Computed values

crystal	symmetry	system	theory	result	expt.
HfPtSi	Pnma, orthorhombic	Ni atom occupying a Pt lattice site (Ni_Pt), 1-in-8 replacement	PBE	lattice parameter a 6.575 Å; unit cell dimension b 3.888 Å; c-axis length 7.535 Å; mean distance between the dopant and its 4 nearest neighbours 2.426 Å; relative change in mean atomic volume -1.106 %	-
Al2NP	R3m	Si substituting for Al (4-fold site), 25% Si	PBEsol	lattice parameter a 3.414 Å; c-axis length 17.22 Å; mean separation between the doped site and its nearest neighbour (NN) 1.768 Å; relative change in mean atomic volume -3.101 %	-
CoIr	P4/nmm, tetragonal	Mn atom occupying an Ir lattice site (Mn_Ir) (next to 4 Co and 8 Ir), 6.25% Mn doping	PBE	lattice parameter a 2.698 Å; c-axis length 14.05 Å; mean distance between the dopant and its 12 nearest neighbours 2.700 Å; relative change in mean atomic volume -0.431 %	-
wurtzite zinc sulphide	-	-	PBEsol	lattice parameter a 3.781 Å; c-axis length 6.206 Å; mass density 4.212 g/cm³; average distance from each atom to its closest neighbor 2.318 Å; minimum nearest-neighbour distance 2.318 Å	a = 3.823, c = 6.261 Å (hexagonal, 299 K), density 4.09 g/cm³ (wurtzite 2H, X-ray density)
silicon carbide	C2, monoclinic	As atom occupying a C lattice site (As_C) (site 2 of 3), 1-in-15 replacement	PBE	lattice parameter a 4.410 Å; unit cell dimension b 14.00 Å; c-axis length 3.110 Å; mean distance between the dopant and its 4 nearest neighbours 2.332 Å; relative change in mean atomic volume 5.165 %	-
InAlP₂	R3m, rhombohedral	Te atom occupying a P lattice site (Te_P) (site 5 of 8), 12.5% Te doping	PBE	lattice parameter a 4.091 Å; c-axis length 82.19 Å; mean distance between the dopant and its 4 nearest neighbours 2.746 Å; relative change in mean atomic volume 5.431 %	-
N-phase sodium niobium oxide	-	N atom occupying an O lattice site (N_O), 8.33% N doping	PBEsol	lattice parameter a 5.517 Å; c-axis length 13.73 Å; mean distance between the dopant and its 2 nearest neighbours 2.009 Å; relative change in mean atomic volume 1.067 %	-
GaAl₄N₅	R3m, rhombohedral	-	PBE	lattice parameter a 3.133 Å; c-axis length 38.38 Å	-
wurtzite GaN	P63mc	-	PBEsol	lattice parameter a 3.181 Å; c-axis length 5.184 Å; mass density 6.120 g/cm³; average distance from each atom to its closest neighbor 1.945 Å; average distance from Ga to its 4 nearest neighbors 1.947 Å	a = 3.18, c = 5.16 Å, density 6.1 g/cm³ (wurtzite, 300 K)
Ga₂Al₃As₄Sb	R3m, rhombohedral	-	PBEsol	lattice parameter a 4.076 Å; c-axis length 49.88 Å	-
cesium hexafluorobismuthate	R3̄, rhombohedral	-	PBEsol	lattice parameter a 8.025 Å; c-axis length 8.178 Å; mass density 4.979 g/cm³; average distance from each atom to its closest neighbor 2.151 Å; minimum nearest-neighbour distance 2.015 Å	a = 7.93, c = 8.27 Å (powder)
MoSi4C5	P3m1	-	PBEsol	lattice parameter a 3.093 Å; c-axis length 13.10 Å	-